First-principles data

According to PBEsol, Ni replacing Co in PtCo2Fe9 (P4/mmm) (1 in 4) has a unit-cell edge length a of 3.998 Å, a unit-cell edge length c of 8.667 Å, a mean dopant-site bond length (CN = 8) of 2.439 Å and a volume change per atom of 0.054 %.
According to PET-OMat-S (machine-learned potential), Sn2Rh (I4/mcm) has a heat of formation of -0.41 eV atom⁻¹.
At the PET-OMat-S (machine-learned potential) level, Co9LaMg2 (R-3m) (remark: doubtful: the cell is unstable against strain in DFT) shows a single-crystal elastic constant C44 of 42.88 GPa and a Hill-averaged Poisson ratio of 0.340.
At the Stillinger-Weber (force field) level, Hg4SeTe2S (P1) shows a volume per atom of 29.9 A^3/atom.
According to r²SCAN, Ag replacing Pt (next to 4 Mg and 8 Pt) in Pt3Mg (Cmmm) (4.17% Ag) has an electronic DOS in a window of about ±0.4 eV centered on the Fermi energy of 0.611 states/eV per atom.
According to PBEsol+DMFT, GaFe6Ge (P-6m2) has a largest paramagnetic-state d-shell local moment at long times of 1.663 Bohr magnetons and a largest instantaneous d-shell magnetic moment of 2.283 Bohr magnetons.
At the HSE06 level, Au substituting for Al in MnAl12 (Im-3) (2.08% Au) shows an electronic DOS in a window of about ±0.4 eV centered on the Fermi energy of 0.241 states/eV per atom.
At the HSE06 level, P substituting for O (site 2 of 3) in Cd3ZnO4 (Pmn21) (1 in 16) shows a calculated largest gap near E_F of 0.770 eV, a calculated highest occupied to lowest unoccupied eigenvalue gap of 0.770 eV, a total magnetic moment per cell of 1 Bohr magnetons and a maximum atom-resolved spin moment of 0.384 Bohr magnetons. As measured, undoped Cd3ZnO4 (alloy, Fm-3m) has an optical gap of 2.8 eV.
According to r2SCAN+rVV10, O substituting for F in RbScHgF6 (P312) (2.78% O) has a total magnetic moment per cell of 1 Bohr magnetons and a maximum atom-resolved spin moment of 0.886 Bohr magnetons.
According to r²SCAN, Al2Ti6O (10-10) (P-3m1) (9.9 Å film) has an electron work function of 4.10 eV.
According to r²SCAN, AuBa2 (100) (I4/mcm) (3.9 Å film) has a calculated energy gap of 0.00 eV.
At the PBEsol level, Ru replacing Fe (next to 4 Cr and 4 Fe) in Fe2CrV (F-43m) (6.25% Ru) shows a unit-cell edge length a of 5.654 Å, a mean dopant-site bond length (CN = 8) of 2.482 Å and a volume change per atom of 1.205 %.
At the HSE06 level, ZrMn3In6 (Pm) shows a net magnetic moment μ of 1.26 μB/atom.
At the HSE06 level, SnAu3Pd4 (100) (I4/mmm) (4.2 Å film) (remark: doubtful: it includes the strain energy of another functional's geometry) shows a γ_surf of 1.15 J/m².
According to r²SCAN, NiCa4 (R-3m) has a unit-cell edge length a of 7.885 Å and a unit-cell edge length c of 9.661 Å.
At the r2SCAN+D3(BJ) level, Fe replacing Ga in hexagonal GaTe (P63/mmc) (1 in 16) shows an electronic DOS in a window of about ±0.4 eV centered on the Fermi energy of 0.124 states/eV per atom, a spin polarization P close to the Fermi level of -44.17 %, a total magnetic moment per cell of 4.567 Bohr magnetons and a maximum atom-resolved spin moment of 3.474 Bohr magnetons.
According to r2SCAN+SOC, the (001) surface of BaPtAl2 (Cmcm) (7.3 Å film) has a γ_surf of 1.02 J/m².
At the r²SCAN level, In replacing Ga (2-fold site) in Ga9Ni2Sr (P6/mmm) (1 in 18) shows an electronic DOS in a window of about ±0.4 eV centered on the Fermi energy of 0.325 states/eV per atom.
At the BEEF-vdW level, a film, in (010) orientation, of Rh3ScY2 (about 14 Å thick ({110} on the underlying cubic axes), with Ir for the outermost Rh) shows an electron work function of 3.62 eV.
At the SG4 level, the (100) surface of Ta2NbMo5 (I4/mmm) (11.2 Å film) shows an electron work function of 4.48 eV.
At the LDA level, NiIr2O6 (001) (P42/mnm) (9.2 Å film) shows a net magnetic moment μ of 0.08 μB/atom.
According to PBEsol, a neutral Pt vacancy in PtRhGe (F-43m) (24-atom cell) has an electronic DOS in a window of about ±0.4 eV centered on the Fermi energy of 0.404 states/eV per atom.
At the BLYP level, Zr3CP (100) (Cmcm) (3.4 Å film) shows an electron work function of 2.01 eV.
At the HSE06 level, Br replacing Cl in VCsCl6 (F-43m) (1 in 24) shows a calculated largest gap near E_F of 1.847 eV and a calculated highest occupied to lowest unoccupied eigenvalue gap of 1.847 eV.